{"formula": "ordered Si0.125Ge0.875", "sg": "P-4m2", "xc": "rSCAN", "calculated min. direct gap [eV]": 0.732}
{"formula": "lithium silver aluminum selenide (LiAgAl2Se4)", "sg": "I-42m", "xc": "HSE06", "calculated min. direct gap [eV]": 2.609}
{"formula": "Ga4Se3S", "sg": "P63mc", "xc": "rev-vdW-DF2", "calculated min. direct gap [eV]": 0.824}
{"formula": "C1 F3 I1", "sg": "Cmc21", "case": "biaxially strained by +1.5% in the (010) plane", "xc": "r²SCAN+D3(BJ)", "calculated min. direct gap [eV]": 3.615}
{"formula": "Ge1 O2", "sg": "C2/m", "case": "+1% axial strain along [001] at fixed cross-section", "xc": "HSE06", "calculated min. direct gap [eV]": 5.557, "total energy per atom referenced to zero strain [meV per atom]": 0.303, "uniaxial stress (tension positive) [GPa]": 0.458, "experiment": "unstrained Ge1 O2 (rutile, P42/mnm): band gap = 4.68 eV"}
{"formula": "C10H14O4Pt", "sg": "P-1", "case": "at 2 GPa", "xc": "HSE06+D3(BJ)", "calculated min. direct gap [eV]": 3.618}
{"formula": "magnesium cadmium mercury telluride (MgCd2Hg2Te5)", "sg": "Imm2", "case": "biaxially strained by +4.5% in the (001) plane", "xc": "evGW0@r²SCAN", "calculated min. direct gap [eV]": 0.747}
{"formula": "BaHfAsPO8", "sg": "Cm", "case": "+0.8% biaxial strain in the (100) plane", "xc": "mBJ", "calculated min. direct gap [eV]": 6.333}
{"formula": "lead cadmium iodide (Pb2CdI6)", "sg": "P-31m", "xc": "TASK", "calculated min. direct gap [eV]": 3.647}
{"formula": "rubidium oxide (Rb2O)", "sg": "Pnma", "xc": "optB88-vdW", "calculated min. direct gap [eV]": 1.892}
{"formula": "W2Mo2S2Te5Se", "sg": "Cm", "case": "+3% biaxial strain in the (001) plane", "xc": "rev-vdW-DF2", "calculated min. direct gap [eV]": 0.940}
{"formula": "strontium silver tin sulfide (SrAg2SnS4)", "sg": "I222", "case": "-0.8% axial strain in the [010] direction", "xc": "HSE06", "calculated min. direct gap [eV]": 2.016}
{"formula": "C24H20O4", "sg": "P21/c", "case": "4 GPa", "xc": "HISS", "calculated min. direct gap [eV]": 0.747}
{"formula": "Cl1 H1 Mg1", "sg": "P63/mmc", "case": "biaxially strained by +1.5% in the (11-20) plane", "xc": "B3LYP", "calculated min. direct gap [eV]": 4.605}
{"formula": "Ga4Al4Se7S", "sg": "P3m1", "xc": "HSE06+D3", "calculated min. direct gap [eV]": 2.063}
{"formula": "C5H3I2N", "sg": "Fmm2", "xc": "GW (G0W0 from r²SCAN)", "calculated min. direct gap [eV]": 5.582}
{"formula": "Cu2CdGeTe4", "sg": "I-42m", "case": "+1.2% biaxial strain in the (001) plane", "xc": "HSE06", "calculated min. direct gap [eV]": 0.676, "total energy per atom referenced to zero strain [meV per atom]": 1.577, "average in-plane stress (tensile positive) [GPa]": 0.738}
{"formula": "LiNbO3-type MgTiO3", "case": "biaxially strained by +1% in the (0001) plane", "xc": "HSE06", "calculated min. direct gap [eV]": 5.352, "reciprocal of the direction-averaged inverse hole effective mass [mₑ]": 2.062, "total energy per atom referenced to zero strain [meV per atom]": 2.531, "average in-plane stress (tensile positive) [GPa]": 3.958, "experiment": "unstrained MgTiO3 (R-3): band gap = 3.7 eV (298 K)"}
{"formula": "calcium aluminum sulfide (CaAl2S4)", "sg": "I422", "case": "+0.8% axial strain in the [100] direction", "xc": "PBEsol", "calculated min. direct gap [eV]": 3.553, "experiment": "unstrained CaAl2S4 (Fddd): band gap = 4.83 eV (single crystal, 13 K, optical absorption)"}
{"formula": "scandium silver hafnium selenide (ScAgHfSe4)", "sg": "Imma", "xc": "revPBE0", "calculated min. direct gap [eV]": 1.835}
{"formula": "C8H5IN2O6", "sg": "P-1", "xc": "LDA", "calculated min. direct gap [eV]": 1.981}
{"formula": "C34H22S4", "sg": "C2/m", "xc": "LDA", "calculated min. direct gap [eV]": 0.892}
{"formula": "C15H10O2", "sg": "P-1", "xc": "HSE06+D3", "calculated min. direct gap [eV]": 2.571}
{"formula": "ordered Sc0.25In0.75N", "sg": "Pm-3m", "xc": "HSE06", "calculated min. direct gap [eV]": 1.783}
{"formula": "zirconium platinum selenide (ZrPt2Se6)", "sg": "C2/m", "xc": "HSE06", "calculated min. direct gap [eV]": 1.208}
{"formula": "CdZn2SeTe2", "sg": "P3m1", "case": "+1.5% uniaxial strain along [11-20], other dimensions held", "xc": "PBEsol", "calculated min. direct gap [eV]": 0.150}
{"formula": "F1 N1 S1", "sg": "P-421c", "xc": "LDA", "calculated min. direct gap [eV]": 3.437}
{"formula": "barium strontium zinc phosphide (BaSrZnP2)", "sg": "Cmc21", "xc": "HSE06", "calculated min. direct gap [eV]": 1.463}
{"formula": "cesium lithium indium chloride (Cs2LiInCl6)", "sg": "Fm-3m", "xc": "evGW@r²SCAN", "calculated min. direct gap [eV]": 6.308}
{"formula": "Cd2Al3GaTe8", "sg": "C2", "xc": "M06-2X", "calculated min. direct gap [eV]": 4.728}
{"formula": "Pt2 S2 Se4 Zr1", "sg": "P-3m1", "xc": "MS0", "remark": "doubtful: the gap is so narrow that the bands may be crossed or inverted", "calculated min. direct gap [eV]": 0.619}
{"formula": "tetragonal SnO", "case": "sheared by +2.4% between the [001] and [110] axes", "xc": "HISS", "calculated min. direct gap [eV]": 2.955, "experiment": "unstrained SnO (P4/nmm): smallest direct gap = 2.5 eV"}